Simulation summary

Formula, Space group, System, Functional, Remark, Result, experimental value
MnFePtNi, Pmm2, -1% biaxial strain parallel to (001), PBE, -, longest distance from Mn to its first shell of neighbours 2.842 Å; strain normal to the (001) plane 0.944 %, -
InBP2, P3m1, -, PBE, -, volume 18.4 Å³/atom, -
calcite-type aluminum orthoborate, -, -, HSE06, -, theoretical smallest direct gap 8.058 eV, -
Ti3VS5Se3, P3m1, -, optB86b-vdW, doubtful: it includes the strain energy of another functional's geometry, energy of formation -1.14 eV/atom, -
CoNi2Sn6, I4/mmm, -, SevenNet-0 (machine-learned potential), -, energy of formation -0.16 eV/atom, -
gallium(III) nitride (GaN), -, +1.5% biaxial strain parallel to (11-20), PBE, -, volume 12.0 Å³/atom, unstrained GaN (P63mc): volume = 11.52 Å³/atom (diffraction)
KBiSn2O6, Amm2, under 8 GPa, PBEsol, -, theoretical band gap 1.87 eV, -
MoPb2, P6222, -, PBE, -, bulk modulus 89 GPa, -
NbMo3, R-3m, -, MACE-MPA-0 (machine-learned potential), without LO-TO splitting, top optical phonon 244 cm-1, -
Sr2TiSnO6, P4/mmm, -, MACE-MPA-0 (machine-learned potential), -, volume 13.0 Å³/atom, -
MgCd, Fd-3m, on the lattice of LiCd, r2SCAN, -, density of states within about 0.2 eV of the Fermi level 0.309 states/eV per atom; mean Fermi velocity 10.93 10⁵ m/s, -
Nb3TiO8, C222, -, BLYP, doubtful: it includes the strain energy of another functional's geometry, energy of formation -2.71 eV/atom, -
MgHgSeTe, R3m, -, PBE, doubtful: the gap is so narrow that the bands may be inverted, hole mass (harmonic mean over directions) 0.077 m_e, -
sinoite (disilicon dinitride oxide), -, +2% [100] uniaxial strain, LDA, -, theoretical smallest direct gap 4.769 eV, -
HfZr2SiS8, P-4m2, -, MACE-MPA-0 (machine-learned potential), -, energy of formation -0.98 eV/atom, -
KSrCO3F, P-6m2, +1.5% uniaxial strain along [0001], r2SCAN, without LO-TO splitting, top optical phonon 1442 cm-1, -
stannite Ag2ZnSiS4, -, -, r2SCAN, -, mean electron mass 0.23 m_e, -
rocksalt silver(I) bromide, -, -, HSE06@PBE, -, theoretical band gap 1.94 eV, "band gap = 2.5 eV (powder, UV-vis diffuse reflectance)"
La2MnTiO6, Fm-3m, -, PBE, doubtful: it includes the strain energy of another functional's geometry, energy of formation -2.89 eV/atom, -
Si3CO8, P1, -, r2SCAN, -, energy of formation -2.45 eV/atom, -
ScGe2SbTe5, P3m1, -1.5% biaxial strain parallel to (0001), GLLB-SC, -, hole mass (harmonic mean over directions) 0.127 m_e, -
HgZnSSe, R3m, -1.2% [0001] uniaxial strain, PBE, -, theoretical band gap 0.00 eV, -
TaW3Ag, Cm, -, LDA (VWN), -, theoretical band gap 0.00 eV, -
ScGa3O6, R3, -, GFN1-xTB (tight binding), -, volume 10.1 Å³/atom, -